r2SCAN predicts that TaLuN2 in R3m, rhombohedral has an atomic volume of 11.7 A^3/atom.
r2SCAN predicts that FeMnLiO3 in C2221, orthorhombic has a crystal density of 3.99 g/cc, an energy relative to competing phases of 11 meV atom⁻¹ and a cohesive energy Ec of 4.92 eV/atom.
r2SCAN+rVV10 predicts that NiS2 in P21/c, monoclinic (treated as non-magnetic) has an atomic volume of 16.5 A^3/atom. As measured, NiS2 (Pa-3) has a volume of 15.24 Å³/atom (135 K, diffraction).
r2SCAN+U gives MnO in P63/mmc a formation enthalpy of -1.95 eV/atom. In the lab, MnO (manganosite, Fm-3m) shows a formation enthalpy of -385.22 kJ/mol (298 K, calorimetry).
r2SCAN+rVV10 predicts that CdVI4 in Cm has a formation enthalpy of -0.72 eV/atom.
r2SCAN gives KYb(CO3)2 in R-3 a formation enthalpy of -2.19 eV/atom.
r2SCAN predicts that BaB3O5Cl in P-421m has an atomic volume of 13.9 A^3/atom.
PBE predicts that KTiCrH7 in Cmme has a crystal density of 2.59 g/cc, an energy relative to competing phases of 46 meV atom⁻¹ and a cohesive energy Ec of 2.76 eV/atom.
G0W0 from HSE06 gives rock-salt CsH in Fm-3m (start: HSE06) a lowest direct HSE06+G0W0 bandgap of 4.85 eV and a minimum direct gap minus fundamental gap (G0W0 on HSE06) of 0.00 eV. When it is measured, the band gap is 4.4 eV (at zero pressure).
PBE predicts that RhY3 in Pnma, orthorhombic has a crystal density of 5.64 g/cc, an energy relative to competing phases of -6 meV atom⁻¹, a cohesive energy Ec of 5.08 eV/atom and a Fermi-level density of states of 1.30 per eV per atom.
HSE06 predicts that RbTlF4 in P-3m1 has a total magnetic moment per atom of 0.00 Bohr magnetons per atom.
r2SCAN gives OsZr3C in P4/mmm, tetragonal a crystal density of 9.24 g/cc, a cohesive energy Ec of 7.18 eV/atom and a Fermi-level density of states of 0.75 per eV per atom.
HSE06 predicts that Sr2CrMoO6 in Fm-3m has a calculated energy gap of 1.15 eV.
r2SCAN predicts that Cu3O2 in I-42d has a formation enthalpy of -0.42 eV/atom.
r2SCAN+U gives Fe2RbSbO5 in P2/c, monoclinic a calculated direct band gap of 2.66 eV.
HSEsol predicts that MgS2 in R-3m, rhombohedral has a formation enthalpy of -0.98 eV/atom.
r2SCAN predicts that NbRb2Br6Cl in Fd-3m, cubic has a bulk modulus of 10 GPa.
r2SCAN predicts that layered alpha-AlLiO2 has a crystal density of 3.42 g/cc and a cohesive energy Ec of 5.68 eV/atom. In the lab, it shows a density of 3.41 g/cm³ (α).
DD-r2SCANH predicts that Mg2P2O7·2H2O in C2, monoclinic has a calculated energy gap of 10.07 eV.
r2SCAN gives trirutile Li2GeF6 a bulk modulus of 59 GPa.
DD-r2SCANH with spin-orbit coupling gives MgIn2S4 in P-3m1 a calculated energy gap of 2.60 eV.
r2SCAN+rVV10 predicts that W3O4Cl8 in P1, triclinic has a formation enthalpy of -1.58 eV/atom.
r2SCAN gives Ba2TaMoO6 in Cmcm an atomic volume of 13.8 A^3/atom.
r2SCAN+rVV10 predicts that sylvanite AuAgTe4 has a total magnetic moment per atom of 0.00 Bohr magnetons per atom.